| Formula | Space group | Case | Functional | Result | expt. |
|---|---|---|---|---|---|
| Sn$_6$SiO$_8$ | No. 216 | pressure: 7.5 GPa | r²SCAN | computed direct band gap 1.342 eV | - |
| Lu$_2$Si$_2$O$_7$ (lutetium pyrosilicate) | No. 12 | +3% (100) biaxial strain | DD-RSH-CAM+SOC | computed direct band gap 8.583 eV | unstrained Lu2Si2O7 (C2/m): optical gap 7.15 eV (10 K, exciton peak in synchrotron VUV luminescence excitation) |
| Ba$_4$BiTe$_2$Br | No. 139 | - | HSEsol | computed direct band gap 0.942 eV; hole effective mass (harmonic mean over directions) 0.325 m0 | - |
| Zn$_2$STe | No. 115 | under uniaxial strain of +1.6% in the [001] direction | HSE06 | computed direct band gap 1.886 eV | - |
| KCaSb | No. 129 | - | mBJ | computed direct band gap 2.315 eV | - |
| W$_3$MoS$_4$O$_4$ | No. 6 | [100] axis strained by -3%, remaining dimensions unchanged | BEEF-vdW | computed direct band gap 1.455 eV | - |
| LiLaS$_2$ | No. 160 | - | r²SCANh | computed direct band gap 3.424 eV | - |
| LuOH | No. 166 | - | r²SCAN+D3(BJ) | computed direct band gap 4.061 eV | - |